* sodium iodide (space group #225), at 1 GPa: HSE06@PBE calculated E_gap 4.82 eV [observed: NaI (Fm-3m) at ambient pressure: optical gap 5.6 eV (lowest absorption peak)]
* MoZrN (space group #156): PBEsol elastic Debye temperature θ_D 520.1 K
* Mo3Ag (space group #123): r2SCAN lowest zone-center optical phonon frequency (negative if imaginary) 141.0 cm^-1
* MoNbTaC2 (space group #160), in the TaVMoC2 lattice: r2SCAN out-of-plane (c-axis) ρλ product 7.222 10⁻¹⁶ Ω m²